Calculated properties

crystal & space group & functional & bulk elastic modulus [GPa] & lab value \\
\hline
zircon dysprosium vanadate & - & MS2 & 143 & bulk modulus 118 GPa (powder, high-pressure X-ray diffraction in boron nitride) \\
cattierite (cobalt disulfide) & - & PBE+D3 & 124 & bulk modulus 94 GPa (X-ray diffraction in a diamond anvil cell) \\
zinc-blende aluminum phosphide & - & SCAN & 91 & bulk modulus 95 GPa \\
rock-salt ytterbium monosulfide & Fm-3m & BEEF-vdW & 53 & bulk modulus 72 GPa \\